Simulation summary

Crystal & Symmetry & Functional & Remark & Formation energy from the elements [eV per atom] & lab value \\
\hline
Sn₃W₂S₆Se₄ & No. 156 & r²SCAN+rVV10 & - & -0.43 & - \\
In₂Al₂NPAs₂ & No. 39 & PET-OMAD-S (machine-learned potential) & - & -0.29 & - \\
TlMgO₆I & No. 149 & WC & - & -0.93 & - \\
NbW₃Si₈ & No. 65 & MACE-MPA-0 (machine-learned potential) & - & -0.39 & - \\
MnCoY₂CSi₂ & No. 8 & HSE06 hybrid DFT & doubtful: it includes the strain energy of another functional's geometry & -0.41 & - \\
HgAu₂Sc₃ & No. 123 & PET-OMat-S (machine-learned potential) & - & -0.69 & - \\
La4Bi3Te & P2/c & PET-OMAD-S (machine-learned potential) & doubtful: it relaxed to a cell whose proportions differ from the given one's by over 8% & -1.02 & - \\
LuZr8 & P6/mmm & r²SCAN+SOC & - & -0.02 & - \\
C₆H₄BClF₃AsO₂ & No. 15 & SevenNet-0+D3(BJ) (machine-learned potential) & - & -0.69 & - \\
NiCoTi₂Ge₂ & No. 26 & mBEEF & - & -0.69 & - \\
LaFeO3 & R-3c & SOGGA & - & -2.46 & LaFeO3 (Pnma): formation enthalpy -1374 kJ/mol (298 K) \\
W₃HfSe₅Te₃ & No. 156 & DFT-LDA & - & -0.36 & - \\
C₆H₂₁AlN₃P & No. 9 & HSE06+D3(BJ) & - & -0.15 & - \\
AlNb2Mo & P4/mmm & r2SCAN meta-GGA & - & -0.20 & - \\
HgMgS₂ & No. 15 & MACE-MPA-0+D3(BJ) (machine-learned potential) & - & -0.86 & - \\
NaAs3O4Br2 & Amm2 & PBEsol+D3(BJ) & - & -1.19 & - \\